Simulation summary

We ran DFT (PBEsol) on B2 MnRh and found that its average volume per atom is 13.3 Å³ per atom. In the lab, it shows a volume of 14.10 Å³/atom (diffraction).
When Mn2SeTe (#187) is calculated with DFT (PBE), the average volume per atom is 21.3 Å³ per atom.
When Mg2CdPb (Pmm2) is calculated with DFT (PBE), the average volume per atom is 24.3 Å³ per atom.
When Co2PtNi (Pmmm) is calculated with EAM (force field), the average volume per atom is 11.8 Å³ per atom.